{"formula": "Sn₈Te₅S₃", "sg": "Cm", "xc": "r2SCAN+rVV10", "volume [Å^3/atom]": 29.9}
{"formula": "Fe₃Pt₄In", "sg": "Pmmm", "xc": "r²SCAN", "volume [Å^3/atom]": 14.8}
{"formula": "RhSn₂", "sg": "Fm3̄m", "measured": "RhSn2 (I4/mcm): volume 19.37 Å³/atom (diffraction)", "xc": "MACE-MPA-0 (machine-learned potential)", "volume [Å^3/atom]": 21.7}
{"formula": "NaAg₂TlSe₂", "sg": "P3̄m1", "xc": "r²SCAN", "volume [Å^3/atom]": 24.4}
{"formula": "TaFe₄Cd", "sg": "F4̄3m", "xc": "MACE-MPA-0 (machine-learned potential)", "volume [Å^3/atom]": 13.6}
{"formula": "Ir₄Cd₃Si", "sg": "Fmmm", "xc": "PBEsol", "volume [Å^3/atom]": 15.3}
{"formula": "Cu2HgSiS4", "sg": "I-42m", "xc": "vdW-DF2", "volume [Å^3/atom]": 21.6}
{"formula": "Ca3Ir2Zn3", "sg": "Cmcm", "xc": "PBEsol", "volume [Å^3/atom]": 20.5}
{"formula": "CaAg₂GeS₄", "sg": "I222", "xc": "HSE06", "volume [Å^3/atom]": 22.4}
{"formula": "AgGaSe₂O₈", "sg": "C2/m", "xc": "r²SCAN", "volume [Å^3/atom]": 13.3}
{"formula": "Sr₂BiSbO₄BrCl", "sg": "Pm", "xc": "PBEsol", "volume [Å^3/atom]": 21.7}
{"formula": "CoNi₃In₁₂", "sg": "Amm2", "xc": "PET-OMat-S (machine-learned potential)", "volume [Å^3/atom]": 21.6}